DFT results

We ran DD-r2SCANH on ZnHfN₂ (P3m1) (ε = +4.5% along [0001], all other strain components zero) and found that its computed lowest direct band-gap energy E_dir is 3.366 eV.
When SrZn₂SnSi (I4mm) is calculated with PET-OMat-S (machine-learned potential), the mean atomic volume is 22 Å³/atom.
When Sc₃ZrAs₂ (P4̄m2) is calculated with PET-MAD-S 1.6 (machine-learned potential), the lowest ω_opt(Γ) (< 0 if imaginary) is 109.1 cm⁻¹.
When Mo3Ir (Pm-3n) (-1% uniaxial strain along [111]) is calculated with DFT-PBEsol, the DOS near E_F (about ±0.2 eV) is 1.104 states/eV per atom, the energy difference ΔE with respect to the unstrained lattice is 1.272 meV/atom and the σ_uniaxial (tensile > 0) is -2.684 GPa.
We ran r2SCAN+SOC on Sr₂ZnCd₃Sn₂Si₂ (C2) (at the lattice parameters of Sr₂ZnCd₃Ge₂Si₂) and found that its DOS near E_F (about ±0.2 eV) is 0.182 states/eV per atom.
We ran DFT (LDA) on YPd₂Cd (P6₃/mmc) (9 GPa) and found that its DOS near E_F (about ±0.2 eV) is 0.471 states/eV per atom.
We ran r2SCAN+D3(BJ)-ATM on rhombohedral perovskite LaAlO₃ (remark: without LO-TO splitting) and found that its highest phonon wavenumber at q = 0 (without LO–TO splitting) is 775 cm⁻¹.
We ran r2SCAN+SOC on CeScSi (I4/mmm) (-2% biaxial strain in the (001) plane) and found that its DOS near E_F (about ±0.2 eV) is 1.286 states/eV per atom, its highest spin magnetic moment among all atomic sites is 1.108 Bohr magnetons and its largest absolute orbital contribution to an atom's magnetic moment is 0.223 Bohr magnetons. As measured, unstrained CeScSi (P-1) has an ordered moment of 1.51 μB (for Ce, 1.5 K, neutron powder diffraction).